We ran AM05 on BaHgSe2 in #26 and found that its E_form is -1.2 eV/atom.

We ran r2SCAN0 on α-beryllium dichloride and found that its calculated energy gap is 9.0 eV.

We ran r2SCAN0 on FeGe(OH)6 in #1 (remark: in the model cell's axes, which needn't be the real crystal's) and found that its elastic stiffness constant C11 is 170 GPa, its elastic stiffness constant C12 is 37.9 GPa, its elastic stiffness constant C13 is 41.5 GPa, its elastic stiffness constant C33 is 187 GPa, its elastic stiffness constant C44 is 41.2 GPa and its elastic stiffness constant C66 is 44.5 GPa.

When rock salt vanadium(III) nitride is calculated with HSEsol, the bulk elastic modulus is 286 GPa. In the lab, VN (Fm-3m) shows a bulk modulus of 268 GPa (single crystal, film, Voigt-Reuss-Hill average of measured single-crystal elastic constants).

When PbVO2(SeO3)F in #61 is calculated with HSE06, corrected for spin-orbit coupling, the E_form is -1.7 eV/atom.

When titanium(II) bromide in #164 is calculated with revTPSS (remark: it relaxed far from the starting structure; in its own antiferromagnetic order), the net magnetic moment μ is 0.0 μ_B/atom.

When fluorite-type AuGa2 is calculated with RPBE, the atomic volume is 21 Å3/atom. When it is measured, the volume is 18.57 Å³/atom (diffraction).

We ran PBE0 on GdAlO3 perovskite in Pnma and found that its ε_s is 19. In experiments on GdAlO3 (Pnma), the static permittivity is 18.4 (ceramic, at 10 GHz).